Computed values

crystal & symmetry & system & measured & method & remark & result \\
\hline
PdAs$_2$ & - & film with its surfaces parallel to the (001) planes, approx. thickness 9 Å, Bi instead of the outermost As & - & DFT (PBEsol) & - & WF 4.4 eV \\
In3GaSb3N & Pm & - & - & HSE06 hybrid DFT & - & calculated VBM–CBM gap 0.0 eV \\
Pb2SSe & R-3m & (11-20) surface, 8.5 Å film & - & r2SCAN meta-GGA & - & E$_{vac}$ − E$_{VBM}$ 4.8 eV \\
NbSnS$_2$Se$_2$ & P2/m, No. 10 & - & - & PBE+D3(BJ) & - & lattice constant a 5.759 angstrom; unit-cell parameter b 3.583 angstrom; unit-cell edge length c 6.561 angstrom \\
MoW$_2$VS$_8$ & Pmm2, No. 25 & - & - & DFT (PBE) & doubtful: it includes the strain energy of another functional's geometry & formation energy -0.9 eV atom⁻¹ \\
hcp Cu & P63/mmc & (0001) surface, 10.5 Å film & Cu (Fm-3m): work function 4.4 eV (clean surface) & r2SCAN meta-GGA & - & WF 4.8 eV \\
Sr$_2$H$_2$ClBr & P4mm, No. 99 & neutral Br interstitial (Br$_{\mathrm{i}}$), 24-atom supercell & - & DFT (PBEsol) & doubtful & maximum spin magnetic moment on a single atom 0.145 μB \\
Li$_3$PS$_4$ & I$\bar{4}$2m, No. 121 & - & - & DFT-LDA & - & average volume per atom 18 Å³/atom \\
rhombohedral BiAlO3 & R3c & Cd substituting for Al, 1 in 8 & - & DFT (PBE) & doubtful: it includes the strain energy of another functional's geometry & ΔE$_{sub}$ 7.1 eV \\
CaBe$_2$Ge$_2$ & P4/nmm, No. 129 & - & - & MS2 & - & density of electronic states g(E) within roughly 0.2 eV on either side of the Fermi level 0.164 states/eV per atom \\
PbSn$_2$Se$_3$ & P$\bar{3}$m1, No. 164 & - & - & RPBE & doubtful: it includes the strain energy of another functional's geometry & formation energy -0.4 eV atom⁻¹ \\
Ni5Ag2 & C2/m & - & - & DFT (PBE) & - & density of electronic states g(E) within roughly 0.2 eV on either side of the Fermi level 1.416 states/eV per atom; spin polarization P close to the Fermi level -73.53 %; maximum spin magnetic moment on a single atom 0.570 μB \\
ordered Mg$_{0.5}$Zn$_{0.5}$S$_{0.75}$Se$_{0.25}$(11$\bar{2}$0) surface & P3m1, No. 156 & 9.9 Å thick film & - & optB88-vdW & doubtful: it includes the strain energy of another functional's geometry & γ$_{surf}$ 0.7 J m-2 \\
Na$_3$BiO$_4$ & P2/c, No. 13 & Sn dopant on a Bi site (Sn$_{\mathrm{Bi}}$), 1-in-4 replacement & - & r2SCAN meta-GGA & - & lattice constant a 5.793 angstrom; unit-cell parameter b 6.693 angstrom; unit-cell edge length c 5.631 angstrom; ⟨d⟩ from the doped site to its 6 NNs 2.093 angstrom; relative change in mean atomic volume -0.678 % \\
Na2AlInSi4O12 & C2 & - & - & PBE0 & - & calculated VBM–CBM gap 6.8 eV \\
ordered Ge$_{0.2}$Si$_{0.8}$C & Cm, No. 8 & neutral Ge-on-C antisite (Ge$_{\mathrm{C}}$) (site 5 of 5), 30-atom cell, μ$_i$ = μ$_i$(pure element) & - & PET-OMat-S (machine-learned potential) & - & E$_f$ 3.9 eV \\
SbAs & R3m & (11-20) surface, 6.1 Å film & - & DFT-LDA & - & γ$_{surf}$ 0.6 J m-2 \\
Si2N2O & Imm2 & - & Si2N2O (Cmc21): volume 11.76 Å³/atom (diffraction) & MACE-MPA-0+D3(BJ) (machine-learned potential) & - & average volume per atom 12 Å³/atom \\
GeSi$_5$C$_5$Sn & R3, No. 146 & P dopant on a Si site (P$_{\mathrm{Si}}$) (site 2 of 3), 1-in-10 replacement & - & PET-OMat-S (machine-learned potential) & - & ΔE$_{sub}$ 0.9 eV \\
YIrCoSi2 & I-4m2 & neutral H interstitial, 25-atom cell & - & DFT (PBE) & - & maximum change in position of a host atom 0.075 angstrom \\
RbMg₄LuSb₄ & P2/m & - & - & DFT (PBE) & - & average volume per atom 30 Å³/atom \\
NiAu & R-3m & (10-10) surface, 5.7 Å film & - & EAM (force field) & - & γ$_{surf}$ 1.3 J m-2 \\
ordered LiTa$_{0.5}$Nb$_{0.5}$O$_3$ & R3, No. 146 & neutral Nb-on-Ta antisite (Nb$_{\mathrm{Ta}}$), 40-atom cell, μ$_i$ = μ$_i$(pure element) & - & DFT (PBEsol) & - & E$_f$ 0.4 eV \\
InScO3 & C2/m & (100) surface, 11.5 Å film & - & HSE06 hybrid DFT & - & calculated VBM–CBM gap 3.6 eV \\
CaN$_2$ & I4/mmm, No. 139 & C dopant on a N site (C$_{\mathrm{N}}$), 1-in-16 replacement & - & DFT (PBEsol) & - & ΔE$_{sub}$ 0.4 eV \\
InAlO$_3$ & P6$_3$/mmc, No. 194 & P dopant on an O site (P$_{\mathrm{O}}$) (4-fold site), 1-in-18 replacement & - & PBE+D3(BJ) & - & total magnetic moment per cell 1 μB; maximum spin magnetic moment on a single atom 0.268 μB \\
HfGeO$_4$ & Cmmm, No. 65 & - & - & DFT (PBEsol) & - & m$_e$* 0.35 m₀ \\
lithium niobite (LiNbO$_2$) & - & F dopant on an O site (F$_{\mathrm{O}}$), 1-in-16 replacement & - & DFT (PBEsol) & - & ΔE$_{sub}$ 2.1 eV \\
Ti$_3$Pt$_3$Ge$_2$Si(100) surface & I$\bar{4}$m2, No. 119 & 8.4 Å thick film & - & DFT (PBE) & - & average nearest-neighbor distance ⟨d$_{NN}$⟩ 2.513 angstrom; extent of the slab's atomic coordinates along the surface normal 6.478 angstrom; shortest nearest-neighbor distance 2.418 angstrom \\
anatase-type ZrO$_2$(001) surface & - & 8.0 Å thick film & - & SCAN & - & E$_{vac}$ − E$_{VBM}$ 6.2 eV \\
MgPb & Pmma & (001) surface, 10.7 Å film & - & DFT (PBE) & doubtful: it includes the strain energy of another functional's geometry & γ$_{surf}$ 0.3 J m-2 \\
Sn & P6$_3$/mmc, No. 194 & - & - & DFT (PBE) & doubtful & density of electronic states g(E) within roughly 0.2 eV on either side of the Fermi level 0.056 states/eV per atom \\